With DFT-r2SCAN, we obtain for tetragonal KScOF2 (space group P4/mmm, #123) a net magnetic moment of 0.00 μB/atom.

With r2SCAN+rVV10, we obtain for CaMgCdBr6 (space group P312) a highest vibration at Γ, without the longitudinal shift of 246 cm⁻¹, a strongest Raman line between 120 and 400 cm⁻¹ of 146 cm⁻¹, a scattering efficiency of the strongest Raman line between 120 and 400 cm⁻¹ of 278.9 10⁻⁹ per cm and steradian, a scattering efficiency of all the Raman lines between 120 and 400 cm⁻¹, longitudinal ones aside of 322.9 10⁻⁹ per cm and steradian and a share of the strongest Raman line between 120 and 400 cm⁻¹ in the area of all above 50 cm⁻¹, longitudinal ones aside of 78 %.

Calculations on hexagonal tungsten disulfide (space group P63/mmc, #194) with a calculation of effective masses (r2SCAN on HSE06+D3's structure, without spin-orbit coupling) yield a distance from the holes' edge to the other spin's of 0.00 eV.

With r2SCAN+rVV10, we obtain for SnSb (space group R3m) a share of sunlight that a flat surface absorbs of 12 %, a plasmonic quality −ε1/ε2 at 633 nm of 2.05, a reflectance at 633 nm of 87 %, a transmittance of daylight through a film 10 nm thick of 16 %, a contrast of the reflectance between polarisations at 633 nm of 1 points and a mean ε2 of the transitions between bands from 800 to 2500 nm of 89.1.

Calculations on trigonal In3NbS2 (space group P-3m1, #164) with optB86b-vdW yield a density of 6.12 g/cm³ and a states at Fermi level of 0.474 per eV per atom.

Calculations on hexagonal Sr6GaGe (space group P-6, #174) (spin polarization neglected) with DFT-r2SCAN yield a formation energy of -0.33 eV/atom.

With anisotropic Eliashberg theory in PBEsol, we obtain for Zr3CdAl (space group Cmmm) a superconducting temperature by anisotropic Eliashberg theory of 1.9 K.

With r2SCAN+rVV10, we obtain for monoclinic TiW2NiB3 (space group C2/m, #12) a spin polarisation of the current, negative for the minority spin of 0.0 %, a root-mean-square Fermi velocity of 3.04 10⁵ m/s, a lowest plasma frequency of any direction of 2.92 eV, a resistivity times mean free path of 16.1 10⁻¹⁶ Ω m², a resistivity times mean free path, along the best axis of 14.3 10⁻¹⁶ Ω m² and a resistivity times mean free path, along the worst axis of 18.4 10⁻¹⁶ Ω m².

As measured, Bi2Te2S (R-3m) has a band gap of 0.22 eV (polycrystal, from the Seebeck coefficient against temperature). Calculations on tetradymite (Bi2Te2S) (space group R-3m, #166) with DFT-HSE06 yield a theoretical band gap of 0.78 eV.

Calculations on Ca2Ir3Al9 (space group Cmcm) with DFT-r2SCAN yield a formation energy of -0.81 eV/atom.

With r2SCAN+rVV10, we obtain for wurtzite-stannite Ag2ZnGeS4 a net magnetic moment of 0.00 μB/atom.

With r2SCAN with independent particles and HSE06's gap, where absorption reaches 1 per μm, we obtain for langasite-type BNGS (remark: by direct transitions alone, 0.10 eV above the indirect gap) a photon energy at which absorption reaches 1 per μm of 5.31 eV.

With r2SCAN, for the best-conducting or the mean polarisation, we obtain for trigonal NaZr2CO2 (space group P-3m1, #164) (wavelength: 633, thickness: 10) an energy of the lowest plasmon for the best-conducting or the mean polarisation of 1.90 eV and a photon energy at which transitions between bands give an ε2 of 1 for the best-conducting or the mean polarisation of 2.34 eV.

With DFT-r2SCAN, we obtain for tetragonal Mg2PBr (space group I-42d, #122) an electronic permittivity by r2SCAN of 4.46.

Measurements on BiF3 (phase not stated) find a density of 8.3 g/cm³. With rev-vdW-DF2, we obtain for orthorhombic bismuth trifluoride (space group Cmcm, #63) a density of 8.04 g/cm³.

Calculations on Mg2Au (space group Pnma) with DFT-r2SCAN yield a share of sunlight that a flat surface absorbs of 18 %, a plasmonic quality −ε1/ε2 at 633 nm of 1.57, a reflectance at 633 nm of 80 % and a transmittance of daylight through a film 10 nm thick of 28 %.

With linear response in PBEsol, we obtain for orthorhombic ordered Ba0.5Sr0.5Ga (space group Amm2, #38) an electron-phonon coupling λ of 1.08.

With r2SCAN+U, we obtain for monoclinic Li9Cr2F15 (space group Cm, #8) (remark: the magnetic order is undecided) a net magnetic moment of 0.23 μB/atom.

With r2SCAN+rVV10, we obtain for tetragonal Na2ZnTiSe4 (space group I-4, #82) a volume of 26.9 Å³/atom.

Calculations on Cu2CdTiSe4 (space group I-42m) with r2SCAN+rVV10 yield a lowest optical vibration at Γ of 45 cm⁻¹ and a highest vibration at Γ, with the longitudinal shift of 349 cm⁻¹.

With r2SCAN+rVV10 with independent particles and HSE06's gap, we obtain for tetragonal cesium tetrabromopalladate(II) (space group P4/mmm, #123) an electronic permittivity by independent particles of 3.13, a Abbe number of 17.5, a spread of the onset of absorption between polarisations of 2.25 eV, a limiting solar efficiency of a film 500 nm thick of 1.2 % and an absorption coefficient at 589 nm of 0.00 per μm.

With a calculation of effective masses (r2SCAN on HSE06's structure, without spin-orbit coupling), we obtain for monoclinic LiMgAlSe3 (space group Cm, #8) a mean hole mass in r2SCAN of 1.09 mₑ, a density-of-states mass of the electrons of 0.30 mₑ, an electron mass in the lightest direction of 0.18 mₑ, an electron mass in the heaviest direction of 0.50 mₑ, an electrons' distance to the next band at their edge of 1.32 eV and a density-of-states mass of the holes of 2.09 mₑ.

With r2SCAN+rVV10 with independent particles and HSE06's gap, we obtain for trigonal LuWSe2Br3 (space group P-3, #147) an electronic permittivity by independent particles of 6.48, a spread of the onset of absorption between polarisations of 0.99 eV, a limiting solar efficiency of a film 500 nm thick of 23.0 % and an absorption coefficient at 589 nm of 6.19 per μm.

Calculations on HfNb2C3 (space group P-3m1) with DFT-PBEsol yield a net magnetic moment of 0.00 μB/atom.